Simulation summary

compound	space group	system	functional	remark	result	experimental value
CsPdCl3	C2/m	-	HSE	without LO-TO splitting	highest Γ-point phonon frequency 346 cm⁻¹	-
2H-tungsten disulphide	P63/mmc	-1.5% uniaxial strain along [1-100]	rev-vdW-DF2	-	mean atomic volume 18 Å³/atom	unstrained WS2 (P63/mmc): volume = 17.68 Å³/atom (diffraction)